Calculated properties

compound	symmetry	case	method	remark	result	experiment
WGeSi	Cmmm	-	DFT-PBEsol	-	formation energy -0.21 eV/atom	-
CaF₂	Pnma	(010) surface, 5.3 Å film	DFT-r2SCAN	-	surface energy 0.74 J/m2	CaF2 (Fm-3m): surface energy = 0.45 J/m² (298 K)
AlAs	-	(110) film, about 12 Å thick, with P for the outermost As	rSCAN	-	electron affinity 4.33 eV	-
Zr₂CN	P4/mmm	(110) surface, 7.0 Å film	PET-OMAD-S (machine-learned potential)	-	surface energy 1.65 J/m2	-
Cs₂MoTlF₆	Fm-3m	-	DFT-PBE	-	largest spin moment on one atom 1.693 μB	-
NiCu2Al	P2/m	under +3.6% of biaxial strain in the (010) plane (on the ordered crystal's own axes)	DFT-PBEsol	-	density of states within about 0.4 eV of the Fermi level 0.443 states/eV per atom	-
CoAuSi4	R-3m	-	DFT (LDA)	-	density of states within about 0.2 eV of the Fermi level 0.359 states/eV per atom	-
BaPtSb	P-6m2	(11-20) surface, 6.8 Å film	DFT-PBEsol	-	mean distance to the nearest neighbour 2.867 Å; distance between the film's outermost nuclei 4.782 Å; shortest distance between two atoms 2.565 Å	-
ZrO2	Pca21	(100) surface, 10.5 Å film	DFT-PBEsol	-	ionization energy 7.33 eV	-
ordered W₀.₅Mo₀.₅Si₂	P2₁/m	-	PET-OMat-S (machine-learned potential)	-	shear modulus (Hill average) 160.3 GPa; Young's modulus (Hill average) 382.9 GPa; Poisson's ratio (Hill average) 0.194; longitudinal speed of sound in a polycrystal 7.282 km/s; transverse speed of sound in a polycrystal 4.486 km/s; elastic Debye temperature 616.9 K	-
ordered Hf₀.₅Zr₀.₅Se₂	P2/c	2D sheet, 1 layer	rev-vdW-DF2	-	ionization energy 5.71 eV	-
ordered Sn₀.₃Ge₀.₇	Cm	neutral Ge vacancy (site 2 of 7), 30-atom cell, Sn-rich	PET-OMat-S (machine-learned potential)	-	formation energy 2.16 eV	-
WC-type NbN	P-6m2	(11-20) surface, 8.9 Å film	DFT-PBE	-	work function 4.08 eV	NbN (phase not stated): work function = 3.92 eV
CoCuSi₂	Pmn2₁	(100) surface, 10.2 Å film	DFT-PBEsol	doubtful: it includes the strain energy of another functional's geometry	surface energy 1.89 J/m2	-
SiHfO₄	P4/nbm	(100) surface, 10.1 Å film	DFT-PBEsol	-	ionization energy 7.53 eV	-
HgIn₂	-	(100) slab, about 9 Å thick, with Ag for the outermost Hg	vdW-DF-cx	-	calculated band gap 0.00 eV	-
GaAlO₃	R-3	(0001) surface, 17.9 Å film	WC	-	electron affinity 3.05 eV	-
ordered Hg₀.₅Zn₀.₅S	P3m1	-	PET-MAD-S 1.6 (machine-learned potential)	without LO-TO splitting	highest zone-center phonon frequency 323 cm-1	-
InGaN2	P3m1	neutral In-on-Ga antisite, 36-atom cell, from the pure elements	PET-MAD-S 1.6 (machine-learned potential)	-	formation energy 0.82 eV	-
ZrPtSi₂	Pmc2₁	(010) surface, 13.9 Å film	DFT-PBEsol	-	density of states within about 0.2 eV of the Fermi level 0.668 states/eV per atom	-
NbMoN₂	P-6m2	-	PET-OMAD-S (machine-learned potential)	-	formation energy -0.94 eV/atom	-
VMoN₂	P-3m1	(10-10) surface, 9.6 Å film	DFT-PBEsol	-	surface energy 2.38 J/m2	-
Mg₄SnSi₃N₈	P3m1	-	PET-OMAD-S+D3(BJ) (machine-learned potential)	-	elastic Debye temperature 668.6 K	-
Sr2MgB2O6	C2/m	(100) surface, 11.8 Å film	DFT-r2SCAN	-	electron affinity 0.66 eV	-
AlSb	F-43m	-	PET-OMat-S (machine-learned potential)	-	formation energy -0.15 eV/atom	formation enthalpy = -50.4 kJ/mol
ordered Ge₀.₈Si₀.₂	C2/m	(001) surface, 11.0 Å film, hydrogen-capped	DFT-PBE	-	surface energy relative to the bulk and H2 molecules 0.528 J/m²	-
Mg₂TiGeO₆	R3	neutral Mg-on-Ge antisite, 40-atom cell	DFT-PBE	-	net spin moment of the cell 1.999 μB; largest spin moment on one atom 0.218 μB	-
Zn2STe	P3m1	neutral S vacancy, 36-atom cell	DFT-PBEsol	-	mean outward shift of the defect site's first shell of neighbours -0.147 Å; largest shift of a host atom 0.931 Å	-
Ga2AlP3	P3m1	Fe substituting for Ga (site 1 of 2), 1 in 8	DFT-PBEsol	-	largest spin moment on one atom 2.431 μB	-
rutile-type RuO₂	-	F substituting for O, 1 in 16	DFT-PBEsol	doubtful: the average over energy may be far from the value at the Fermi level itself, and can even change the other way	density of states within about 0.4 eV of the Fermi level 0.620 states/eV per atom	-
RuIr2Si6	P-3m1	-	DFT-r2SCAN	-	lattice constant a 3.986 Å; lattice constant c 9.914 Å	-
Cd2PI	R3m	Si substituting for P, 1 in 7	HSEsol	-	net spin moment of the cell 1.001 μB; largest spin moment on one atom 0.093 μB	-